CdSnSb2 (P3m1) was studied in PET-OMat-S (machine-learned potential), where its elastic stiffness constant C44 equals 11.15 GPa, its Poisson's ratio from the Hill-averaged bulk and shear moduli equals 0.344, its longitudinal sound speed in the polycrystalline material equals 3.094 km s⁻¹, its transverse elastic wave velocity in the polycrystal equals 1.508 km s⁻¹ and its Θ_D (elastic) equals 152.1 K.
Within DFT-PBE, LaNiC2 (lanthanum nickel carbide) (Amm2) is found to have a density of electronic states g(E) within roughly 0.2 eV on either side of the Fermi level of 0.524 states/eV per atom and a mean carrier speed at the Fermi energy of 2.858 10⁵ m/s.
GeSi2O6 (C2) was studied in SCAN, where its theoretical widest gap in the density of states around E_F equals 5.497 eV and its theoretical highest occupied to lowest unoccupied eigenvalue gap equals 5.497 eV.
Within DFT-r2SCAN, D022 VAl3(100) (5.6-Å-thick slab) is found to have a theoretical VBM–CBM gap of 0.00 eV.
ZB GaAs(110) (14.2-Å-thick slab) was studied in HSE06@PBE, where its ionization potential (IP) equals 5.26 eV. When the (110) surface of GaAs (F-43m) is measured, the ionisation energy is 5.49 eV ((110) face, photothreshold).
A (010)-oriented surface of NaBiS2 (sodium bismuth sulfide) (Fdd2) (8.7-Å-thick slab) was studied in DFT-PBEsol, where its theoretical VBM–CBM gap equals 0.86 eV. Experimentally, NaBiS2 (alloy, Fm-3m) has a band gap of 1.4 eV (nanostructure, optical absorption).
Within DFT-r2SCAN, HgZn5Se6 (Pm) is found to have a theoretical widest gap in the density of states around E_F of 1.123 eV and a theoretical highest occupied to lowest unoccupied eigenvalue gap of 1.123 eV.
ordered Hg0.5Zn0.5S(11-20) (R3m) (4.0-Å-thick slab) was studied in DFT-PBE, where its CBM depth below vacuum equals 3.56 eV.
A 2D form of PtSSe (P21/m) (1-layer-thick film) was studied in DFT-PBEsol, where its theoretical VBM–CBM gap equals 1.46 eV.
Within vdW-DF2, a 2D form of rhombohedral BN (2-layer stack) (remark: doubtful) is found to have a CBM depth below vacuum of 1.48 eV. Experimentally, BN (cubic, F-43m) has an electron affinity of -0.3 eV.
A neutral Zr vacancy in ZrSe3 (zirconium selenide) (P21/m) (32-atom supercell, Se-rich conditions) was studied in DFT (LDA) (remark: doubtful: it includes the strain energy of another functional's geometry), where its energy of formation equals 2.32 eV.
Within GLLB-SC, Cd3S2Se (P3m1) is found to have a theoretical E_g (direct) of 1.644 eV.
Within DFT-PBEsol, a (110)-cut slab of Pd-Au compound PdAu (t_film ≈ 10 Å, surface ∥ parent {100}_cubic, outermost Au → Ag) (remark: doubtful) is found to have a density of electronic states g(E) within roughly 0.2 eV on either side of the Fermi level of 0.786 states/eV per atom.
Within rigid-ion Morse (force field), MgZn5O6 (magnesium zinc oxide) (P31m) is found to have a G_H of 37.52 GPa, an E_VRH of 103.6 GPa, an elastic stiffness constant C11 of 205.3 GPa, an elastic stiffness constant C12 of 135.4 GPa, an elastic stiffness constant C13 of 117.5 GPa and an elastic stiffness constant C33 of 167.3 GPa.
Within PBE+D3, In4Ga2Al2Sb3As5 (Amm2) (remark: doubtful: it includes the strain energy of another functional's geometry) is found to have a mixing energy relative to In2GaAlSb4 and In2GaAlAs4 in the Pmm2 structure of 17.81 meV per atom.
Within r²SCAN+rVV10, a (001)-oriented surface of Fe-Co compound Fe4Co (I4/mmm) (14.1-Å-thick slab) is found to have an electron work function of 3.85 eV.
Within MACE-MPA-0 (machine-learned potential), a neutral Na vacancy (6-fold site) in phase III Na2SO4 (28-site supercell, all Δμ = 0 relative to the elemental phases) is found to have an energy of formation of 4.13 eV.
Within DFT-r2SCAN, beta-NaS (P63/mmc) (under +1% of biaxial strain in the (0001) plane) is found to have a theoretical widest gap in the density of states around E_F of 1.738 eV and a theoretical highest occupied to lowest unoccupied eigenvalue gap of 1.738 eV.
A neutral Se-on-W antisite in NbWSe4 (niobium tungsten selenide) (P-6m2) (-2.4% biaxial strain in the (0001) plane, 24-atom supercell) was studied in PBE+D3(BJ), where its mean radial displacement of the defect's first coordination shell (positive outward) equals 0.098 Å and its maximum host-atom displacement equals 0.169 Å.
A 2D form of AuGaS2 (gold gallium sulfide) (R3m) (2-layer stack) was studied in revPBE+D3(BJ) (remark: doubtful), where its electron work function equals 4.21 eV.
Within DFT-r2SCAN, O3-NaCoO2(11-20) (5.8-Å-thick slab) is found to have an ionization potential (IP) of 3.55 eV.
Bi on the Mo site (site 2 of 2) in NbMo3Se8 (niobium molybdenum selenide) (Imm2) (1 out of 6) was studied in r²SCAN+rVV10 (remark: doubtful: it includes the strain energy of another functional's geometry), where its energy of substitution equals 4.20 eV.
Al2GeSiO7(010) (Cm) (7.8-Å-thick slab) was studied in WC, where its CBM depth below vacuum equals 4.40 eV.
Within DFT-PBEsol, a neutral O vacancy (next to 1 Zr) in Pb2ZrTiO6 (lead zirconium titanium oxide) (Pm) (supercell size: 30 atoms) is found to have a maximum host-atom displacement of 0.646 Å.
CsTlClBr(110) (P4mm) (3.4-Å-thick slab) was studied in DFT-PBE, where its theoretical VBM–CBM gap equals 3.20 eV.
Within EAM (force field), the Co-Ag compound Co3Ag (Pm-3m) is found to have a transverse elastic wave velocity in the polycrystal of 2.404 km s⁻¹ and a Θ_D (elastic) of 343.3 K.
bcc Ta was studied in DFT-PBEsol, where its density of electronic states g(E) within roughly 0.4 eV on either side of the Fermi level equals 1.271 states/eV per atom, its G_H equals 68.42 GPa, its E_VRH equals 185.0 GPa, its elastic stiffness constant C11 equals 285.5 GPa, its elastic stiffness constant C12 equals 169.4 GPa and its elastic stiffness constant C44 equals 76.36 GPa. Measurements on Ta (Im-3m) find a shear modulus of 68.34 GPa (298 K, average of experimental values), a Young's modulus of 190 GPa, a C11 of 262 GPa (single crystal, 298 K), a C12 of 157.4 GPa (single crystal, 298 K) and a C44 of 81.82 GPa (single crystal, 300 K).
Sb on the Sn site in a sheet of HfSnMoS6 (hafnium tin molybdenum sulfide) (1 out of 4) was studied in DFT-PBE, where its electron work function equals 5.55 eV.
ordered In0.75Ga0.25P (Cm) was studied in DFT-PBEsol, where its volume equals 24.1 Å³/atom.
In on the Zn site in HgZnSeTe (R3m) (1 out of 7) was studied in DFT-PBE (remark: doubtful: the moment doesn't fit the electron count, so bands are partly filled on this k-mesh), where its theoretical widest gap in the density of states around E_F equals 0.273 eV and its theoretical highest occupied to lowest unoccupied eigenvalue gap equals 0.000 eV.
MgZn2-type ZrRu2(10-10) (8.9-Å-thick slab) was studied in DFT-r2SCAN, where its electron work function equals 3.89 eV.
Within HSE06@PBE, a (001)-oriented surface of SrTe2 (strontium telluride) (Pa-3) (15.9-Å-thick slab) is found to have a theoretical VBM–CBM gap of 2.32 eV.